Within MS-PBEl, tetragonal IrRuSi2Sr (space group I-4m2) is found to have an average volume per atom of 18.0 Å^3/atom.
Within r2SCAN, Ta2NbWRu2 (space group Cmmm) (at 20 GPa) is found to have a frequency of the lowest Γ-point optical mode (negative values denote imaginary frequencies) of 114.4 cm-1.
trigonal AlO3Pb (space group P-31m) (-0.5% uniaxial strain along [11-20]) was studied in r2SCAN, where its strain energy equals 0.205 meV/atom and its uniaxial stress σ (positive in tension) equals -0.874 GPa.
Within PBEsol, trigonal Cl6Cs2InLi (space group P-3m1) (remark: without LO-TO splitting) is found to have a maximum zone-center phonon frequency (no LO-TO splitting) of 341 cm-1. In experiments on Cl6Cs2InLi (R-3m), the highest zone-centre phonon is 321 cm⁻¹ (powder, Raman).
Within PET-MAD-S 1.6 (machine-learned potential), SrCaAu2Zn (space group Imm2) (+1% uniaxial strain along [001]) is found to have an average volume per atom of 24.6 Å^3/atom.
Within MACE-MPA-0 (machine-learned potential), cubic CuSr2 (space group Fm-3m) is found to have a frequency of the lowest Γ-point optical mode (negative values denote imaginary frequencies) of 93.26 cm-1.
trigonal CuMg2Pt3 (space group P-3m1) was studied in MACE-MPA-0 (machine-learned potential), where its bulk modulus K equals 141 GPa.
Within LDA, trigonal S2Se2SnV (space group P-3m1) (on the lattice of NbSnS2Se2) is found to have a net magnetization of 0.15 μB per atom.
Within SCAN, trigonal ordered Mg0.5Zn0.5S0.25Se0.75 (space group P3m1) is found to have an average volume per atom of 23.4 Å^3/atom.
hexagonal AuBaSn (space group P-6m2) was studied in WC (remark: without LO-TO splitting), where its maximum zone-center phonon frequency (no LO-TO splitting) equals 145 cm-1.
Within PBEsol, Fe2P-type GePt2 is found to have a N(E) within ~0.4 eV of E_F of 0.234 states/eV per atom.
Within PBEsol, trigonal MgO3Zn2 (space group P-3m1) is found to have a frequency of the lowest Γ-point optical mode (negative values denote imaginary frequencies) of 117.9 cm-1, an average lattice thermal conductivity at 300 K of 7.486 W/(m·K), a lattice thermal conductivity perpendicular to the c axis at 300 K of 8.067 W/(m·K), a c-axis lattice thermal conductivity at 300 K of 6.323 W/(m·K) and a direction-averaged lattice contribution to the thermal conductivity at 300 K with every element isotopically pure of 7.604 W/(m·K).